Computed values

Pb2TiSnO6 (space group Pmm2) | revPBE (remark: doubtful: it includes the strain energy of another functional's geometry) | formation energy per atom: -1.7 eV/atom
Zr3TiO8 (space group Amm2) | PBE (remark: doubtful) | conduction-band effective mass: 2.48 m₀
SnBiSbTe4, sheet, -3% biaxial strain in its plane | PW91 | direction-averaged hole mass m<sub>h</sub> (harmonic mean): 0.167 m₀
In<sub>3</sub>PAs<sub>2</sub> (space group No. 44) | MACE-MPA-0 (machine-learned potential) | formation energy per atom: -0.2 eV/atom
MoZrO<sub>5</sub> (space group No. 6), +0.5% (010) biaxial strain | revPBE | direction-averaged hole mass m<sub>h</sub> (harmonic mean): 1.943 m₀ | E(ε) − E(0): 0.575 meV atom⁻¹ | average in-plane stress (σ<sub>xx</sub> + σ<sub>yy</sub>)/2 (tensile > 0): 1.285 GPa
ordered W<sub>0.5</sub>Mo<sub>0.5</sub>O<sub>3</sub> (space group No. 123), 4 GPa | PET-OMat-S (machine-learned potential) | V/N: 14 A^3/atom
TaSiC<sub>2</sub> (space group No. 156), +3% (0001) biaxial strain | PBEsol | lattice parameter a: 3.310 angstrom | lattice parameter c: 15.93 angstrom | theoretical density: 7.681 g cm⁻³ | avg. NN distance r<sub>NN</sub>: 1.971 angstrom | smallest first-neighbour distance of carbon: 1.872 angstrom | longest C–X distance (X = first-shell neighbor): 2.120 angstrom
AuFe<sub>2</sub>Ge<sub>2</sub> (space group No. 51) | PBE | V/N: 15 A^3/atom
α-VSr<sub>2</sub>O<sub>4</sub> | HSE06 (remark: doubtful: the cells may be in different spin or electronic states, so their differences needn't come from the stated change) | maximum atom-resolved spin moment: 1.038 μ_B
AlGa<sub>3</sub>P<sub>3</sub>Sb (space group No. 25), fixed Ga<sub>3</sub>AlAs<sub>3</sub>Sb cell | PET-OMAD-S (machine-learned potential) | shear modulus (VRH average): 34.99 GPa | aggregate Young's modulus Y (VRH): 83.77 GPa
GaBiO<sub>3</sub> (space group No. 161) | LDA | calculated bandgap: 3.0 eV
fluorite-type LuH2 (space group Fm-3m) | r2SCAN | near-Fermi-level density of states (DOS, window half-width ≈ 0.2 eV): 0.182 states/eV per atom | Fermi velocity averaged over the Fermi surface: 7.661 10⁵ m/s | shear modulus (VRH average): 73.63 GPa | aggregate Young's modulus Y (VRH): 177.3 GPa | C11: 175.3 GPa | C12: 62.24 GPa
WHfO<sub>5</sub> (space group No. 107) | SevenNet-l3i5 (machine-learned potential) | V/N: 20 A^3/atom
pyrite-type OsSe<sub>2</sub>, -1.2% (001) biaxial strain | PBEsol | near-Fermi-level density of states (DOS, window half-width ≈ 0.4 eV): 0.080 states/eV per atom | E(ε) − E(0): 7.056 meV atom⁻¹ | average in-plane stress (σ<sub>xx</sub> + σ<sub>yy</sub>)/2 (tensile > 0): -5.455 GPa
AlCuCoW (space group No. 99), ε_[100] = +1%, uniaxial | r2SCAN | lattice parameter c: 6.428 angstrom | theoretical density: 10.90 g cm⁻³ | avg. NN distance r<sub>NN</sub>: 2.465 angstrom | smallest first-neighbour distance of copper: 2.474 angstrom | longest Cu–X distance (X = first-shell neighbor): 2.825 angstrom | mean strain normal to the load axis: -0.369 %
orthorhombic K3RbSeTe4 (space group No. 44) | PBE (remark: doubtful) | conduction-band effective mass: 1.09 m₀
trigonal Al4TeSeS2 (space group P3m1) | PBE+D3(BJ) | conduction-band effective mass: 0.74 m₀
ordered Hf<sub>0.5</sub>Zr<sub>0.5</sub>O<sub>2</sub> (space group No. 7), -0.5% (001) biaxial strain | rVV10 | E(ε) − E(0): 0.935 meV atom⁻¹ | average in-plane stress (σ<sub>xx</sub> + σ<sub>yy</sub>)/2 (tensile > 0): -2.156 GPa
NiCaGeH (space group No. 129), -0.5% (100) biaxial strain | PET-OMat-S (machine-learned potential) | V/N: 15 A^3/atom [experiment: unstrained NiCaGeH (P4/nmm): volume = 15.52 Å³/atom (diffraction)]
ordered Ge<sub>0.125</sub>Si<sub>0.875</sub> (space group No. 38) | HSE06@PBE | calculated bandgap: 1.0 eV
anatase TiO2 (space group I41/amd), +1% biaxial strain in the (001) plane | PBEsol | strain perpendicular to the (001) plane: -1.468 %
Au<sub>2</sub>S<sub>3</sub> (space group No. 43) | RPBE | formation energy per atom: 0.2 eV/atom
Pd<sub>2</sub>MnBa (space group No. 123) | PBE | near-Fermi-level density of states (DOS, window half-width ≈ 0.2 eV): 0.481 states/eV per atom | Fermi velocity averaged over the Fermi surface: 4.629 10⁵ m/s | near-E<sub>F</sub> spin polarization: 12.07 % | maximum atom-resolved spin moment: 3.887 μ_B
HfPbLi<sub>2</sub>Se<sub>4</sub> (space group No. 25), 1 GPa | GLLB-SC | calculated E<sub>g</sub>^dir: 1.101 eV